First-principles data

Crystal & Symmetry & lab value & Theory & Mean atomic volume [A^3/atom] \\
\hline
AgAlSe2 & R3m & AgAlSe2 (I-42d): volume = 23.83 Å³/atom (diffraction) & r2SCAN & 25 \\